| compound | symmetry | case | observed | theory | remark | result |
|---|---|---|---|---|---|---|
| Ga₂In₄AsSb₅ | No. 156 | - | - | DFT-PBEsol | - | lattice constant a 4.449 Å; c-axis lattice parameter 22.04 Å; crystal density 5.637 g/cm3; mean distance to the closest neighbouring atom 2.687 Å |
| In₂GaSb₃ | No. 9 | - | - | PBEsol+D3(BJ) | doubtful: it includes the strain energy of another functional's geometry | E_form -0.02 eV atom⁻¹ |
| CoK₃F₆ | No. 225 | - | - | PBE+rVV10L | - | DOS within ~0.2 eV of EF 0.754 states/eV per atom; spin polarization near the Fermi level -99.97 %; max. atomic spin moment ms 3.108 μB |
| BiTlGe₂N₄ | No. 82 | - | - | MACE-MPA-0 (machine-learned potential) | doubtful: it relaxed to a cell whose proportions differ from the given one's by over 8% | lowest optical-branch frequency at the BZ center (negative for an imaginary mode) -33.82 cm^-1 |
| AlIn₅P₆ | No. 6 | biaxially strained by +2% in the (001) plane | - | mBJ | - | direction-averaged hole mass mh (harmonic mean) 0.281 m₀ |
| Ga₅P₂As₂Sb | No. 160 | biaxially strained by -1.6% in the (10-10) plane | - | PET-MAD-S 1.6+D3(BJ) (machine-learned potential) | - | strain energy 5.030 meV atom⁻¹; average in-plane stress (tensile positive) -2.323 GPa |
| FeGdO₃ | No. 221 | pressure: 20 GPa | FeGdO3 (Pnma) at ambient pressure: volume = 11.50 Å³/atom (diffraction) | rigid-ion Morse (force field) | - | V/N 10.7 Å^3/atom |
| PdSi₂ | No. 140 | - | - | WC | - | E_form -0.18 eV atom⁻¹ |